Computed values

Crystal	Symmetry	System	measured	Method	Remark	Result
AsMnRu<sub>2</sub>	P4/mmm	spins 120° spiral	-	DFT-r2SCAN	doubtful	energy relative to the ferromagnetically initialized state 93.30 meV per Mn atom
I<sub>6</sub>LaNaTl<sub>2</sub>	R3	-	-	optPBE-vdW	without LO-TO splitting	top zone-centre optical mode 129 cm-1
Cd5Hg3Se6Te2	R3m	-	-	Stillinger-Weber (force field)	-	atomic volume 29.3 Å^3/atom
tungsten oxide tetrafluoride	C2/c	on the lattice of ReOF4	-	DFT-HSE06	-	calculated lowest direct bandgap 6.203 eV
AlPt<sub>3</sub>Rh<sub>2</sub>	Cmmm	-	-	DFT-PBEsol	without LO-TO splitting	top zone-centre optical mode 303 cm-1
As<sub>4</sub>CaLaNi<sub>4</sub>	P4/mmm	-	-	DFT-HSE06	-	c<sub>33</sub> 175.4 GPa; c<sub>44</sub> 58.62 GPa; Poisson's ratio from the Hill-averaged bulk and shear moduli 0.280; longitudinal wave velocity of the polycrystalline aggregate 5.070 km s⁻¹; polycrystalline shear wave velocity 2.804 km s⁻¹; elastic Debye temperature θ<sub>D</sub> 364.8 K
N<sub>2</sub>NbSc	P6<sub>3</sub>/mmc	-	-	DFT-r2SCAN	-	atomic volume 10.8 Å^3/atom
BCdH<sub>5</sub>	C2/c	-0.5% biaxial strain in the (001) plane	-	GLLB-SC	-	CBM effective mass 0.65 mₑ
CsF<sub>6</sub>KRh	P3m1	+1.5% shear strain between [0001] and [1-100]	-	DFT-r2SCAN	-	largest atomic spin magnetic moment 0.749 μ_B; strain energy 0.143 meV per atom; stress in shear 0.182 GPa
C15 LaNi2	Fd-3m	-	LaNi2 (phase not stated): band gap 0 eV (a metal, no gap)	HSEsol	-	calculated energy gap 0.00 eV
Ag2CdGeTe4	I-42m	-4.5% uniaxial strain along [100], other dimensions held	-	DFT-r2SCAN	-	strain energy 12.12 meV per atom; stress along the uniaxial loading direction (positive for tension) -2.682 GPa
Ca<sub>3</sub>Li<sub>2</sub>Mg<sub>2</sub>P<sub>4</sub>	P-3m1	-	-	WC	-	calculated lowest direct bandgap 1.939 eV
Ba3Ni2O6	I4/mmm	-	-	MACE-MPA-0 (machine-learned potential)	-	min. optical phonon freq. at Γ (imag. as negative) 65.90 cm-1
Si<sub>8</sub>W	I4/mmm	on the lattice of WAl8	-	DFT-PBEsol	-	calculated energy gap 0.00 eV
Ag<sub>3</sub>Pt<sub>4</sub>Sn	I4/mmm	+2.4% biaxial strain in the (110) plane, other dimensions held	-	DFT-r2SCAN	doubtful: the k-mesh, or the interpolation on it, may be too coarse	electronic density of states near the Fermi level (within about 0.2 eV) 0.350 states/eV per atom
Ca<sub>3</sub>Ga<sub>3</sub>O<sub>14</sub>Sn<sub>2</sub>V	P321	-	-	PBEsol+DMFT	-	maximum long-time d-shell magnetic moment in the paramagnetic phase 0.000 μ_B; largest instantaneous d-electron local moment 1.440 μ_B
discandium carbide	P-3m1	-	-	MS2	doubtful: it includes the strain energy of another functional's geometry	ΔH<sub>f</sub> -0.49 eV per atom
B<sub>4</sub>Nb<sub>3</sub>	Immm	+1.2% uniaxial strain along [100]	unstrained B4Nb3 (Immm): volume 10.97 Å³/atom (diffraction)	DFT-PBEsol	-	atomic volume 10.4 Å^3/atom
hafnium germanate	I-4m2	-	HfGeO4 (I41/a): volume 10.34 Å³/atom (diffraction)	DFT-r2SCAN	-	atomic volume 12.2 Å^3/atom
Ac<sub>2</sub>HfN<sub>2</sub>S<sub>2</sub>	I4/mmm	-	-	SevenNet-0 (machine-learned potential)	-	atomic volume 19.8 Å^3/atom
LiPbRhZr	F-43m	-	-	DFT-r2SCAN	-	bulk modulus B 124 GPa
Al<sub>5</sub>HfMn<sub>2</sub>	I4/mmm	-	-	DFT (LDA)	-	net magnetization 0.00 μB/atom
YB2C	Pmma	-	-	DFT-PBEsol	-	electronic density of states near the Fermi level (within about 0.2 eV) 0.243 states/eV per atom
magnesium sulphide	P6<sub>3</sub>mc	started as P63mc	MgS (Fm-3m): formation enthalpy -347 kJ/mol, or -1.8 eV/atom (298 K)	DFT-r2SCAN	-	ΔH<sub>f</sub> -1.67 eV per atom